crystal & symmetry & case & method & result & lab value \\
\hline
Y$_2$Sc$_2$O & P4/mmm & neutral Sc-site vacancy (V$_{\mathrm{Sc}}$) (14-fold site), periodic cell with 30 atoms & PBEsol & density of states within about 0.4 eV of the Fermi level 1.176 states/eV per atom & - \\
YHf2N3 & - & (11-20) film, about 10 Å thick (on the ordered crystal's own axes), with Er for the outermost Y & PBEsol & density of states within about 0.2 eV of the Fermi level 0.737 states/eV per atom; largest spin moment on one atom 2.439 μB & - \\
CrB$_4$ & Immm & - & r2SCAN & density of states within about 0.4 eV of the Fermi level 0.127 states/eV per atom; shear modulus (Hill average) 273.4 GPa; Young's modulus (Hill average) 622.7 GPa; Poisson's ratio (Hill average) 0.139; longitudinal speed of sound in a polycrystal 12.32 km/s; transverse speed of sound in a polycrystal 7.977 km/s & - \\
MgMoIr$_2$ & P4/mmm & substitutional Ru impurity at the Ir site (Ru$_{\mathrm{Ir}}$), 1 out of 16 & HSE06 & substitution energy 0.86 eV & - \\
Fe$_6$Co(001) slab & I4/mmm & 9.8 Å slab & BEEF-vdW & computed band gap 0.00 eV & - \\
rock-salt SrS & - & - & rev-vdW-DF2 & bulk modulus 52 GPa & bulk modulus 58 GPa (powder) \\
Ag$_3$PSe$_4$ & Pmn2$_1$ & substitutional Bi impurity at the Se site (Bi$_{\mathrm{Se}}$) (site 1 of 3), 1 out of 16 & PBEsol & substitution energy 1.09 eV & - \\
PbSe$_2$ & I4/mcm & substitutional Lu impurity at the Pb site (Lu$_{\mathrm{Pb}}$), 1 out of 8 & PET-OMat-S (machine-learned potential) & substitution energy -2.66 eV & - \\